Calculated properties

Compound	Space group	Theory	Remark	Bulk modulus [GPa]	experiment
SnSi4Ge4C	Cm	PET-OMAD-S (machine-learned potential)	-	83	-
OsRuB4	Pmm2	PET-OMat-S (machine-learned potential)	-	286	-
TiTaNbC3	Imm2	MACE-MPA-0 (machine-learned potential)	-	322	-
ordered Cd0.5Zn0.5Se0.75Te0.25	Cm	Stillinger-Weber (force field)	-	60	-
PbSbAsO6	P312	PBEsol	-	113	-
Co6MoSi6	P6/mmm	PET-OMat-S (machine-learned potential)	-	214	-
ordered Si0.5Sn0.5	F-43m	PBE	-	55	-
VCoAg	Imm2	PBE	doubtful	149	-
ordered GeTe0.25Se0.75	R3m	r²SCAN	-	33	GeTe0.25Se0.75 (alloy, P63mc): bulk modulus = 20 GPa (synchrotron powder XRD in a diamond anvil cell)
BaSrTiSnO6	I-4	MACE-MPA-0+D3(BJ) (machine-learned potential)	-	160	-
ordered Zn0.5Cd0.5In2S4	F-43m	MACE-MPA-0 (machine-learned potential)	-	67	-
ZrMoCN	P3m1	LDA	-	313	-
Ni6Al2In7	R3	PET-OMat-S (machine-learned potential)	-	100	-
ordered Si0.25Ge0.75C	P-43m	r²SCAN	-	204	-
ordered Mg0.2Zn0.8S0.2Se0.8	R3m	PET-OMat-S (machine-learned potential)	-	55	-
AlInGaAs3	P1	GFN1-xTB (tight binding)	-	40	-
Zn3SeTe2	Cm	PBEsol	-	54	-
rock salt lead(II) selenide	Fm-3m	optB88-vdW	-	45	bulk modulus = 48.5 GPa
Sc2Ge2S5	P-3m1	rVV10	-	46	-
ordered Mg0.5Zn0.5Sn0.5Ge0.5O3	R3	rigid-ion Morse (force field)	-	168	-
La2BiAlO6	R-3	MACE-MPA-0 (machine-learned potential)	-	129	-
Y2InCu3O6	C2/m	SevenNet-0+D3(BJ) (machine-learned potential)	-	118	-
AsSbS3	C2/m	LDA	-	32	-
CoCu2	P-3m1	EAM (force field)	-	133	-